First-principles data

* Cu2WO4 [C2/c]: r2SCAN meta-GGA volume 13 Å³/atom; vs experiment: Cu2WO4 (P1): volume = 12.58 Å³/atom (diffraction)
* TiGe [Pnma]: r2SCAN meta-GGA lowest antisite pair formation energy 4.15 eV
* K2LaCo4Ge4 [I4/mmm]: r²SCAN+rVV10 volume 20 Å³/atom
* Mn9Pd10Ge8(0 0 1) slab [Cm]: RPBE DFT-RPBE adsorption energy E_ads of O 0.48 eV
* Pd16BBi7 [P1]: r2SCAN meta-GGA computed electronic band gap 0.0 eV
* SnSi7 [P-43m]: r2SCAN meta-GGA G-modulus 60 GPa, E-modulus 145 GPa
* LiZn4P11 [F-43m]: HSE06 hybrid DFT computed electronic band gap 0.0 eV
* W18CS35(11-20) slab [P3m1]: r²SCAN+rVV10 specific surface energy 2.2 J/m2
* Pt4Au3In [P4/mmm]: r2SCAN meta-GGA G-modulus 42 GPa, E-modulus 119 GPa
* Sc7B2N5H2 [R3m]: r2SCAN meta-GGA magnetic moment per atom 0.0 μB per atom
* LiFe2Ir4Ga [I4_1/amd]: r2SCAN meta-GGA bulk modulus K 233 GPa
* Ag3GeO4 [P-43n], (110) surface: r2SCAN meta-GGA specific surface energy 0.6 J/m2
* MgPtO2(OH)2 [P4_2/m]: r2SCAN meta-GGA D_calc 5.69 g cm⁻³, E_compound − E_competing phases 62 meV/atom, E_coh 4.31 eV per atom
* Sc2HfN3 [P-3m1]: r²SCAN+rVV10 volume 11 Å³/atom
* Cd2GeTe4(0 0 1) slab [I-4]: r²SCAN+rVV10 specific surface energy 0.5 J/m2
* Sc15VReRu8Pt7 [R3m], (10-17) surface: DFT (PBEsol) specific surface energy 2.1 J/m2